V<sub>16</sub>InMg<sub>30</sub>CuO<sub>72</sub> (P3, no. 143) by HSE06 => theoretical band gap 1.86 eV
AgBa<sub>2</sub>Li<sub>2</sub>AsTe<sub>2</sub> (P6<sub>3</sub>/mmc, no. 194) by DD-RSH-CAM with spin-orbit coupling => theoretical band gap 1.68 eV
TaBiCaSrO<sub>6</sub> (R3, no. 146) by HSE06 => theoretical band gap 4.68 eV
Sr<sub>3</sub>Rb<sub>2</sub>Si<sub>4</sub>Te<sub>4</sub>O<sub>24</sub> (R-3, no. 148) by HSE06 => theoretical band gap 5.34 eV
TbLiP4O12 (C2/c, monoclinic) by HSE06 (remark: 4f levels left out) => theoretical band gap 8.11 eV
tetragonal yttrium phosphate by HSE06 => theoretical band gap 7.83 eV; vs experiment: optical gap = 8.55 eV (powder, 7 K, exciton peak in VUV luminescence excitation spectrum)
KNaBa7Al12O24Te (R3m) by r²SCAN => theoretical band gap 1.41 eV
HfAl<sub>2</sub>NiO<sub>6</sub> (R3, no. 146) by r2SCAN+U => theoretical band gap 4.20 eV
GaAlAs2 (P63mc) by HSE06 => theoretical band gap 1.69 eV
Ca3AlAs3 (Pnma) by G0W0 with spin-orbit coupling => theoretical band gap 1.70 eV
Pa<sub>2</sub>PbO<sub>6</sub> (P-31m, no. 162) by DD-r2SCANH with spin-orbit coupling => theoretical band gap 4.70 eV
In7AlP8 (F-43m) by r2SCAN+rVV10 => theoretical band gap 1.34 eV